At the r2SCAN meta-GGA level, NbNiP2 (Pnma) shows a volume per atom of 13.7 Å^3/atom. As measured, it has a volume of 13.78 Å³/atom (diffraction).
According to r2SCAN meta-GGA, wurtzite lanthanum nitride (P6$_{3}$mc) has a volume per atom of 21.9 Å^3/atom. Measurements on LaN (Fm-3m) find a volume of 18.62 Å³/atom (diffraction).
At the HSE06 hybrid DFT level, pyrochlore Hg$_{2}$Nb$_{2}$O$_{7}$ shows a volume per atom of 13.0 Å^3/atom.
At the r2SCAN meta-GGA level, CaFe2O4-type NaRh$_{2}$O$_{4}$ shows a volume per atom of 10.5 Å^3/atom. Experimentally, it has a volume of 10.51 Å³/atom (diffraction).
At the r2SCAN meta-GGA level, Zn$_{2}$SnSiAs$_{4}$ (I-4) shows a volume per atom of 23.3 Å^3/atom.
According to r2SCAN meta-GGA, Fe8Co2Ge (C2/m) has a volume per atom of 11.8 Å^3/atom.
According to r2SCAN+U+rVV10, CuMnCl$_{3}$ (C2/m) has a volume per atom of 20.9 Å^3/atom.
At the r2SCAN meta-GGA level, Lu2TiO5 (Ama2) shows a volume per atom of 13.9 Å^3/atom.
According to r2SCAN+rVV10, La$_{4}$Pd$_{3}$Te (P6$_{3}$/mmc) has a volume per atom of 29.0 Å^3/atom.
At the r2SCAN meta-GGA level, LiScSi2O6 (C2/c) shows a volume per atom of 11.0 Å^3/atom. As measured, LiScSi2O6 (C2/c) has a volume of 11.02 Å³/atom (diffraction).
According to r2SCAN meta-GGA, MgFeCo (Imma) has a volume per atom of 13.9 Å^3/atom.
According to r2SCAN+D4, zircon-type scandium phosphate (I4$_{1}$/amd) has a volume per atom of 10.4 Å^3/atom. In the lab, ScPO4 (I41/amd) shows a volume of 10.43 Å³/atom (diffraction).